SrPt4Sn (F-43m); DFT-r2SCAN; atomic volume: 19.0 Å^3/atom
Ba6AgIn3 (P2_1/m); DFT-r2SCAN; atomic volume: 40.2 Å^3/atom
Y3ScIn (Cmcm); DFT-r2SCAN; atomic volume: 28.5 Å^3/atom
Ag2SeO3 (silver(I) selenite) (P2_1/c); DFT-r2SCAN; atomic volume: 14.5 Å^3/atom [lab value: volume 14.53 Å³/atom (diffraction)]